Crystal & Symmetry & Case & Functional & Remark & Result & experiment \\
\hline
C5H14ClN3 & P21/c & at 6 GPa & PET-OMAD-S+D3(BJ) (machine-learned potential) & - & volume 6.6 Å³/atom & C5H14ClN3 (P21/c) at ambient pressure: volume = 8.91 Å³/atom (120 K, diffraction) \\
YCuS2 & Pnma & - & OFR2 & doubtful: it includes the strain energy of another functional's geometry & formation energy -1.51 eV/atom & - \\
Ge7C & Pmm2 & +3% biaxial strain in the (010) plane & OFR2 & - & density of states within about 0.2 eV of the Fermi level 0.078 states/eV per atom & - \\
AgNi2IO6 & R3 & -2% biaxial strain in the (0001) plane & PBEsol+DMFT & not the ground state & computed band gap 1.14 eV & - \\
Ta2Ir5Mn & Amm2 & - & BEEF-vdW & - & density of states within about 0.2 eV of the Fermi level 0.564 states/eV per atom; spin polarisation near the Fermi level -9.30 %; largest spin moment on one atom 2.702 μB & - \\
Al2Nb2C3 & C2/m & - & PET-MAD-S 1.6 (machine-learned potential) & - & formation energy -0.14 eV/atom & - \\
Y2ZrIr3 & P4/mmm & - & r2SCAN & - & volume 19.3 Å³/atom & - \\
CrIr7 & Fm-3m & +1.5% biaxial strain in the (111) plane & PBEsol+DMFT & - & largest lasting moment of a d shell in the paramagnet 1.487 μB; largest instantaneous moment of a d shell 2.522 μB; mass enhancement of the quasiparticles 1.669 & - \\